Computed values

* orthorhombic ZrVTi₂Si₄ (Cmmm, No. 65): optB88-vdW computed VBM–CBM gap 0.00 eV
* trigonal HgTe (P3₂21, No. 154): GW (G0W0@PBE) computed smallest direct gap 1.253 eV; vs experimental value: HgTe (F-43m): band gap 0 eV (a semimetal, at an unstated temperature)
* Al2AsSb (R3m), +4.5% shear strain between [1-100] and [0001]: HSE06@PBE computed VBM–CBM gap 0.93 eV
* monoclinic Se₃Cl₂ (P2₁/c, No. 14), ε_[100] = -2.4%, uniaxial: DFT (LDA) (remark: doubtful) effective mass of electrons 1.03 m_0
* orthorhombic Co₃NiSi₈ (Cmmm, No. 65), +2% [100] uniaxial strain, lateral dimensions fixed: DFT-PBE average nearest-neighbor distance ⟨dNN⟩ 2.329 Å, d_min(Co–first shell) 2.325 Å, maximum first-shell bond length around cobalt 2.351 Å
* rhombohedral FeCS₃ (R3̄c, No. 167): DFT-PBEsol E_form -0.03 eV atom⁻¹
* MnP-type FeP (Pnma, No. 62): DFT-PBEsol volume per atom 11.0 Å³/atom; vs experimental value: volume 11.80 Å³/atom (diffraction)
* ScAlP2 (P3m1), on the lattice of GaAlP2: rev-vdW-DF2 direction-averaged hole mass mh (harmonic mean) 1.978 m_0
* trigonal ordered Al₀.₅Ga₀.₅N (P3m1, No. 156), -1% (112̄0) biaxial strain: DFT-r2SCAN (remark: without LO-TO splitting) top zone-centre optical mode 735 cm^-1
* orthorhombic W₂MoSi₆ (C222, No. 21), +2.4% (001) biaxial strain: DFT-PBE maximum first-shell bond length around tungsten 2.751 Å, strain perpendicular to the (001) plane -1.476 %
* trigonal Ba₃Si₆N₂O₁₂ (P3̄, No. 147), ε_[11̄00] = -2%, uniaxial: DFT-PBEsol effective mass of electrons 0.47 m_0
* zinc-blende ZnSe (F4̄3m, No. 216), -1.5% (001) biaxial strain: DFT-PBEsol volume per atom 22.0 Å³/atom; vs experimental value: unstrained ZnSe (F-43m): volume 22.76 Å³/atom (diffraction)
* monoclinic ordered Hf₀.₅Ti₀.₅VN₂ (P2/m, No. 10), +3% (001) biaxial strain: DFT-PBE computed VBM–CBM gap 0.00 eV
* triclinic ordered Hf₀.₂₅Ti₀.₂₅Zr₀.₅O₂ (P1̄, No. 2), +3% (001) biaxial strain: DFT-r2SCAN elastic strain energy 22.35 meV/atom, average in-plane stress (tensile positive) 9.700 GPa
* trigonal LuGdO₃ (P3m1, No. 156), using the LaGdO₃ cell parameters: HSE03 net spin moment 1.40 Bohr magnetons per atom
* orthorhombic ordered Si₀.₅Ge₀.₅ (Pmma, No. 51), ε_[001] = -0.8%, uniaxial: DFT-HSE06 computed VBM–CBM gap 0.99 eV; vs experimental value: Si0.5Ge0.5 (alloy, amorphous): optical gap 1.45 eV (film, hydrogenated a-Si,Ge:H, about 50 at.% Ge, glow discharge, Tauc plot)
* GaInN2 (P4/nmm): DFT-PBE D_calc 7.634 g/cm^3, average nearest-neighbor distance ⟨dNN⟩ 2.117 Å, unit-cell edge length a 3.215 Å, length of lattice vector c 8.947 Å, average distance from the Ga site to its 6 nearest neighbors 2.216 Å
* orthorhombic CaTiO₃ (Pnma, No. 62), +1% (001) biaxial strain: DFT-r2SCAN volume per atom 11.4 Å³/atom; vs experimental value: unstrained CaTiO3 (Pnma): volume 11.18 Å³/atom (diffraction)
* Janus SnSSe (P3m1, No. 156), -1.2% (0001) biaxial strain: GW (G0W0@PBE) computed VBM–CBM gap 1.30 eV; vs experimental value: SnSSe (alloy, P-3m1): band gap 1.59 eV (nanostructure, diffuse reflectance)
* V3AlO6 (R3): DFT-PBE D_calc 2.293 g/cm^3, average nearest-neighbor distance ⟨dNN⟩ 1.746 Å, unit-cell edge length a 5.888 Å, length of lattice vector c 19.95 Å, average distance from the Al site to its 3 nearest neighbors 1.792 Å
* tetragonal ordered Mg₀.₂₅Cd₀.₂₅Zn₀.₅O (P4mm, No. 99): DFT (LDA) E_form -1.84 eV atom⁻¹
* monoclinic Pb₆S₃SeTe₂ (C2/m, No. 12): DFT-r2SCAN computed VBM–CBM gap 0.83 eV
* trigonal VPtSSe₃ (P3m1, No. 156): r2SCAN+D3(BJ) E_form -0.66 eV atom⁻¹
* Te2Nb2O9 (Fdd2): DFT-r2SCAN effective mass of electrons 1.15 m_0
* ZnAl2P2I2 (R3m), at 3 GPa: rVV10 computed VBM–CBM gap 0.00 eV
* orthorhombic Pb₃F₅I (Cmc2₁, No. 36), [010]–[100] shear strain: +2.4%: DFT-r2SCAN (remark: doubtful) effective mass of electrons 0.91 m_0
* trigonal HfSnTiN₃ (P3m1, No. 156): DFT-PBE volume per atom 13.6 Å³/atom
* orthorhombic MgSiN₂ (Pna2₁, No. 33), +2% (010) biaxial strain: DFT-PBEsol maximum first-shell bond length around magnesium 2.150 Å, strain perpendicular to the (010) plane -1.610 %
* orthorhombic Na₂SiO₃ (Cmc2₁, No. 36): PET-MAD-S 1.6 (machine-learned potential) volume per atom 12.7 Å³/atom; vs experimental value: volume 12.58 Å³/atom (diffraction)
* trigonal PtAuNi₂Si₂ (P3m1, No. 156), -1.5% (0001) biaxial strain: DFT-PBE mean density of states in a window of roughly ±0.2 eV centred on EF 0.389 states/eV per atom
* monoclinic Mo₂PtNiSi₄ (Pm, No. 6): DFT-PBEsol E_form -0.43 eV atom⁻¹
* trigonal ZnAl₂ (P3̄m1, No. 164), -3% (0001) biaxial strain: DFT-PBE (remark: doubtful: the k-mesh, or the interpolation on it, may be too coarse) volume per atom 15.5 Å³/atom